r2SCANh run on Mg4Bi2O in I4/mmm finished: computed band gap = 0.6 eV
r2SCANh run on Rb2Al2SiGe in Amm2 finished: computed band gap = 0.8 eV
HSE06 run on AgMg2GaTe4 in I-42m finished: computed band gap = 2.1 eV
HSE06 run on SrN3Cl in P21/m finished: computed band gap = 5.6 eV
revTPSS run on CaRu2Sb2 in I4/mmm, on the lattice of LaRu2Sb2 finished: computed band gap = 0.0 eV
HSE06 run on NaLa2FeO6 in R-3 (remark: doubtful: two programs disagree under PBEsol) finished: computed band gap = 2.8 eV
LDA run on Bi3O4I in P4/mmm finished: computed band gap = 0.8 eV
DD-RSH-CAM run on CB4Cl6O in R3m, at 4.5 GPa finished: computed band gap = 6.7 eV
HSE06 run on FeF4 in Cmmm, +1.5% uniaxial strain parallel to [100] (remark: not the ground state) finished: computed band gap = 2.7 eV
HSE06 run on LuZnPO in R-3m, -0.8% uniaxial strain parallel to [1-100] finished: computed band gap = 1.7 eV
HSE06 run on Li2AgBiBr6 in R3 finished: computed band gap = 3.6 eV
LDA+U run on LaScO2 in R-3m finished: computed band gap = 0.0 eV
HISS run on SrPtSn3 in Fmm2 finished: computed band gap = 0.0 eV
HSE06 run on Sc2As in P-62m finished: computed band gap = 0.0 eV
PBEsol+D3(BJ) run on MgSnSeO6 in P312 finished: computed band gap = 1.0 eV
GW (G0W0 from PBEsol) run on ilmenite-type LiNbO3 in R-3 finished: computed band gap = 5.9 eV; vs lab value: LiNbO3 (R3c): optical gap 3.83 eV (optical absorption)
r2SCAN run on YNi3Zn2 in P6/mmm, in the unit cell of YNi3Cu2 finished: computed band gap = 0.0 eV
HSE06 run on BaAu2Sn2 in I4/mmm, on the lattice of BaAu2Ga2 finished: computed band gap = 0.0 eV
r2SCANh run on Cs2NaInI4 in P2/m, biaxially strained by +1% in the (001) plane finished: computed band gap = 3.5 eV
r2SCAN run on TiIrFeGe in I-4m2 finished: computed band gap = 0.0 eV
WC run on ZrNbCN in P4/mmm finished: computed band gap = 0.0 eV
HSE06 run on Al4PAs2Sb in R3m, at 3 GPa finished: computed band gap = 0.9 eV
r2SCAN run on Ba3SeTe2 in P-3m1, in the unit cell of Pb3SeTe2 finished: computed band gap = 1.5 eV
PBEsol run on Zr3CdC in Pm-3m finished: computed band gap = 0.0 eV